DFT results

MACE-MPA-0 (machine-learned potential) predicts that Ti2TaGe3 [Pmmm] has a ΔEf of -0.25 eV/atom.

GGA-PBEsol predicts that monoclinic rubidium gallium scandium oxide (Rb₂GaScO₄) [P2/m] (using the K₂GaScO₄ cell parameters) has a wavenumber of the lowest-lying optical phonon at the Brillouin zone centre (negative if imaginary) of 103.3 1/cm, a mean high-frequency relative permittivity of 4.173 and an isotropically averaged refractive index n(λ → ∞) of 2.043.

PET-OMat-S (machine-learned potential) predicts that triclinic Sn₂HgMgAs₃P [P1] (+0.75% (001) biaxial strain) (remark: without LO-TO splitting) has a highest-frequency Γ mode without LO–TO splitting of 321 1/cm.

GFN1-xTB (tight binding) predicts that trigonal In₄NPAs₂ [P3m1] (-1.5% (10-10) biaxial strain) has a V/N of 24.2 Å³ per atom.

BEEF-vdW predicts that cubic intermetallic MgTaCu₂ [Fm-3m] has a V/N of 15.2 Å³ per atom.

MACE-MPA-0 (machine-learned potential) predicts that tetragonal intermetallic MoPt₂ [I4/mmm] (using the TaPt₂ cell parameters) has a wavenumber of the lowest-lying optical phonon at the Brillouin zone centre (negative if imaginary) of 83.83 1/cm.

optB88-vdW gives Al3Tl2P3S3 [Pm] a calculated direct band gap of 0.812 eV.

PET-MAD-S 1.6 (machine-learned potential) predicts that monoclinic zirconium tantalum aluminum carbide (Zr₅TaAl₃C₃) [Cm] has a ΔEf of -0.73 eV/atom.

r²SCAN gives tetragonal intermetallic Mn₃FeNi₂ [P4/mmm] (+1.5% (110) biaxial strain) (remark: without LO-TO splitting) a highest-frequency Γ mode without LO–TO splitting of 300 1/cm.

r2SCAN+D3(BJ)-ATM gives orthorhombic SnSrLi₂Te₂Se₂ [Fmm2] a CBM effective mass of 0.41 m₀.

HSE06+D3(BJ) predicts that Al2Ge [P-3m1] (remark: without LO-TO splitting) has a highest-frequency Γ mode without LO–TO splitting of 256 1/cm.

DD-r2SCANH gives rhombohedral lithium potassium indium chloride (Li₂KInCl₆) [R-3] a calculated VBM–CBM gap of 7.62 eV.

GGA-PBEsol predicts that D019 Ti3Ga [P63/mmc] (remark: without LO-TO splitting) has a highest-frequency Γ mode without LO–TO splitting of 288 1/cm.

GGA-PBEsol gives Cs2RbWBr6 [Fm-3m] (remark: without LO-TO splitting) a highest-frequency Γ mode without LO–TO splitting of 211 1/cm.

MACE-MPA-0 (machine-learned potential) gives D03 triiron silicide a V/N of 11.2 Å³ per atom. Measurements on it find a volume of 11.24 Å³/atom (diffraction).

WC predicts that Si5C4Ge [Cm] has a density of states within about 0.2 eV of the Fermi energy of 0.096 states/eV per atom.

r²SCAN predicts that scrutinyite (plumbic oxide) (ε = +1% along [100], all other strain components zero) (remark: without LO-TO splitting) has a highest-frequency Γ mode without LO–TO splitting of 613 1/cm. Measurements on unstrained PbO2 (P42/mnm) find a highest zone-centre phonon of 653 cm⁻¹ (Raman).

r²SCAN predicts that Ba4SSe3 [Cmmm] (-2.4% biaxial strain in the (100) plane) has a longest Ba–X distance (X = first-shell neighbor) of 3.324 Å and an out-of-plane strain normal to (100) of 1.813 %.

BEEF-vdW predicts that tetragonal ZnAg₂GeTe₄ [I-42m] has a V/N of 32.5 Å³ per atom.

DFT-LDA gives TiP4 [C2/m] a V/N of 16.2 Å³ per atom.

HISS predicts that trigonal In₆PAs₄Sb [P3m1] has a V/N of 28.4 Å³ per atom.

GGA-PBEsol predicts that trigonal potassium strontium rhodium fluoride (KSrRhF₆) [P312] has a wavenumber of the lowest-lying optical phonon at the Brillouin zone centre (negative if imaginary) of -44.61 1/cm, a mean high-frequency relative permittivity of 2.417, an isotropically averaged refractive index n(λ → ∞) of 1.555 and an optical birefringence (extraordinary minus ordinary) of -0.015.

GGA-PBEsol predicts that Cd2Si2P3Sb [C2] has a transverse wave speed cT in a polycrystalline solid of 2.761 km s⁻¹ and a Debye temperature ΘD from the average sound velocity of 323.4 K.

GGA-PBEsol gives trigonal indium gallium aluminum arsenide (In₃GaAl₂As₆) [P3m1] (remark: without LO-TO splitting) a highest-frequency Γ mode without LO–TO splitting of 358 1/cm.

DFT-LDA gives cubic strontium indium oxide (Sr₃InO) [Pm-3m] a ν_VRH of 0.301.

r²SCAN gives monoclinic intermetallic ZrTa₂W₃ [P2/m] an average Zr-site bond length (8 nearest neighbors) of 2.846 Å.

SG4 gives tetragonal rubidium sodium magnesium phosphide (RbNaMg₂P₂) [P4mm] (remark: doubtful) an ε(0) of 13.2.

MS2 predicts that Cs3KTe2 [P-4m2] has a calculated direct band gap of 2.293 eV.

r²SCAN gives trigonal manganese gallium germanide (Mn₂Ga₂Ge) [P-3m1] a density of states within about 0.2 eV of the Fermi energy of 0.562 states/eV per atom, a spin polarization near the Fermi level of -55.97 % and a largest single-site spin moment (m_max) of 2.770 μB.

AM05 gives body-centered cubic elemental potassium (-2% (001) biaxial strain) a density of states within about 0.2 eV of the Fermi energy of 0.752 states/eV per atom, a mean carrier speed at the Fermi energy of 8.249 10⁵ m/s, a total energy per atom referenced to zero strain of 0.601 meV atom⁻¹ and an average of the two in-plane principal stresses (tension taken as positive) of -0.049 GPa.

B3LYP predicts that orthorhombic Ge₄Se₂STe [Cmmm] has a V/N of 24.4 Å³ per atom.

B1WC predicts that FrRb2Ag3As2 [R-3m] has a calculated VBM–CBM gap of 1.98 eV.